Computed values

GGA-PBEsol run on kesterite CZTS finished: energy of formation = -0.49 eV per atom [measured: formation enthalpy -468 kJ/mol (at 298 K, by reaction calorimetry from simple sulphides)]
SCAN run on ordered In0.5Ga0.5Te, isolated sheet, 2L, θ = 180°, Te-over-hollow registry (remark: doubtful) finished: ionization potential = 5.22 eV
PET-MAD-S 1.6 (machine-learned potential) run on AgCd (space group P-3m1, trigonal), SL with (m, n) = (2, 2) finished: volume = 18.9 Å³ per atom [measured: AgCd (Pm-3m): volume 18.46 Å³/atom (diffraction)]
PET-OMat-S (machine-learned potential) run on Cu3TeSe (space group P4mm, tetragonal), SL with (m, n) = (1, 1) finished: volume = 18.1 Å³ per atom
PBE+D3(BJ) run on GeSe2, sheet finished: work function = 5.54 eV
LDA run on ordered Zr0.5Ti0.5N (space group P-3m1, trigonal), SL with (m, n) = (4, 4) finished: density of states within about 0.4 eV of the Fermi level = 0.348 states/eV per atom
MACE-MPA-0 (machine-learned potential) run on WTaSiGe (space group Pmm2, orthorhombic), SL with (m, n) = (2, 2) (remark: doubtful: it relaxed to a cell whose proportions differ from the given one's by over 8%) finished: energy of formation = -0.04 eV per atom
PW91 run on δ2-molybdenum mononitride finished: density of states within about 0.4 eV of the Fermi level = 0.493 states/eV per atom
SCAN run on WTaCN (space group P3m1, trigonal), SL with (m, n) = (3, 3) finished: density of states within about 0.4 eV of the Fermi level = 0.368 states/eV per atom
GGA-PBE run on WGe2 (space group I4/mmm) finished: bulk modulus = 172 GPa
r2SCAN+D3(BJ) run on InS, sheet (remark: doubtful: it includes the strain energy of another functional's geometry) finished: energy of formation = -0.71 eV per atom
vdW-DF2 run on ScSbSeTe2, sheet (remark: doubtful) finished: electron affinity = 4.89 eV
PBE+D3(BJ) run on TaSeS (space group R3m, rhombohedral), SL with (m, n) = (2, 2) finished: density = 8.162 g/cm³, mean distance to the nearest neighbour = 2.509 Å, lattice constant a = 3.379 Å, lattice constant c = 36.05 Å, mean distance from S to its 3 nearest neighbours = 2.467 Å, mean distance from Se to its 3 nearest neighbours = 2.593 Å
vdW-DF-C09 run on Heusler LiAg2Sn (space group Fm-3m) finished: density of states within about 0.4 eV of the Fermi level = 0.225 states/eV per atom
GGA-PBE run on Nb2Zr2TaHfN6 (space group P3m1, trigonal), SL with (m, n) = (2, 2) finished: density = 9.877 g/cm³, mean distance to the nearest neighbour = 2.229 Å, lattice constant a = 3.180 Å, lattice constant c = 31.17 Å, mean distance from Hf to its 6 nearest neighbours = 2.243 Å, mean distance from Ta to its 6 nearest neighbours = 2.203 Å
revPBE+D3(BJ)+SOC run on Cd2AsI, sheet, two layers, parallel, I over As (remark: doubtful: the gap is so narrow that the bands may be crossed or inverted) finished: computed smallest direct gap = 0.095 eV
LDA run on FeCo2BSn (space group P4/mmm, tetragonal) (remark: doubtful) finished: energy of formation = -0.15 eV per atom
GGA-PBEsol run on CaLa (space group P4/mmm), 3 + 3 superlattice finished: density of states within about 0.4 eV of the Fermi level = 1.388 states/eV per atom, Drude plasma energy (mean over directions) = 3.483 eV, Drude plasma energy (in the basal plane) = 3.716 eV, Drude plasma energy (along c) = 2.962 eV, resistivity times mean free path, ρλ (mean over directions) = 14.62 10⁻¹⁶ Ω m², resistivity times mean free path, ρλ (in the basal plane) = 13.59 10⁻¹⁶ Ω m²
PET-MAD-S 1.6 (machine-learned potential) run on SnMgAg2Y2 (space group P3m1, trigonal), SL with (m, n) = (1, 1) finished: energy of formation = -0.42 eV per atom
GGA-PBE run on NiFeB2 (space group Pmn21, orthorhombic) finished: energy of formation = -0.33 eV per atom
GLLB-SC run on layered hexagonal aluminum nitride (space group P63/mmc, hexagonal) finished: hole mass (harmonic mean over directions) = 0.491 m_e
EAM (force field) run on Ni2PtPdCo2 (space group P3m1, trigonal), SL with (m, n) = (1, 1) finished: bulk modulus = 174 GPa
optB88-vdW run on tungsten disulfide (WS2), isolated sheet, two monolayers stacked with a 180° twist, sulfur above sulfur finished: computed smallest direct gap = 1.931 eV
SevenNet-l3i5 (machine-learned potential) run on InAlCd2Cu2Mn2 (space group P4mm, tetragonal), SL with (m, n) = (2, 2) finished: volume = 16.0 Å³ per atom
MACE-MPA-0 (machine-learned potential) run on CdZnSSe (space group P3m1) finished: energy of formation = -0.69 eV per atom
GGA-PBEsol run on PdNiPt2Si2 (space group P-4m2, tetragonal), SL with (m, n) = (1, 1) finished: volume = 14.6 Å³ per atom
LDA run on niobium tetratelluride (NbTe4) (space group P4/mcc, tetragonal) (remark: doubtful: it includes the strain energy of another functional's geometry) finished: energy of formation = -0.31 eV per atom
PET-MAD-S 1.6+D3(BJ) (machine-learned potential) run on MoSeTe, sheet finished: energy of formation = -0.41 eV per atom
GGA-PBEsol run on 4H-zinc sulfide (space group P63mc, hexagonal) finished: computed band gap = 2.12 eV [measured: band gap 3.85 eV (4H)]
PET-OMat-S (machine-learned potential) run on ScTlSe2 (space group R-3m) finished: volume = 26.6 Å³ per atom
LDA (VWN) run on PtSeTe, isolated sheet finished: computed band gap = 0.92 eV
PET-OMat-S (machine-learned potential) run on MgVAsP (space group P-6m2), 2 + 2 superlattice finished: elastic Debye temperature = 382.9 K